First-principles data

BaPbTi$_2$O$_6$ (Pmm2) was studied in HSE06, where its computed energy band gap equals 3.56 eV.
CdIn$_2$SnP$_4$ (I-42m) was studied in G0W0 with spin-orbit coupling, where its computed energy band gap equals 1.23 eV.
Within r2SCAN, Fe$_2$VSi (Fm-3m) is found to have a computed energy band gap of 0.00 eV.
PdSO$_3$ (P2$_1$/m) was studied in r²SCAN+rVV10, where its computed energy band gap equals 1.07 eV.
Within r²SCAN+rVV10, Rb$_2$SnTe$_5$ (I4/mcm) is found to have a computed energy band gap of 0.80 eV.
Within HSE06, Nd$_5$AgTe$_4$ (I4/m) (remark: 4f levels left out) is found to have a computed energy band gap of 0.00 eV.
Within G0W0 with spin-orbit coupling, rosiaite-type SrSb$_2$O$_6$ is found to have a computed energy band gap of 5.68 eV. In experiments on it, the band gap is 5.0 eV (powder, optical).
Within r2SCAN, CaMg$_2$Si$_2$ (P4/mmm) is found to have a computed energy band gap of 0.00 eV.
La$_3$NiPt (R3) was studied in r2SCAN, where its computed energy band gap equals 0.00 eV.
Within HSE06, MnMo$_3$Sb$_4$O$_4$F$_{36}$ (P1) is found to have a computed energy band gap of 2.96 eV.
Within DD-r²SCANH with spin-orbit coupling, LiTaO$_2$ (P6$_3$/mmc) is found to have a computed energy band gap of 2.66 eV.
Within HSE06, ordered Sr$_{0.2}$Ca$_{0.8}$O (C2/m) is found to have a computed energy band gap of 5.17 eV.
Within r2SCAN, AgPTe (Pnma) is found to have a computed energy band gap of 0.00 eV.
InGa3O6 (Cm) was studied in HSE06, where its computed energy band gap equals 3.71 eV. As measured, (In0.25Ga0.75)2O3 (alloy) has a band gap of 4.55 eV (PLD film).
Within HSE06, Li$_4$Zr$_3$O$_8$ (P2/c) is found to have a computed energy band gap of 5.44 eV.
Within HSE06, CaO$_2$ (I4/mmm) is found to have a computed energy band gap of 5.04 eV.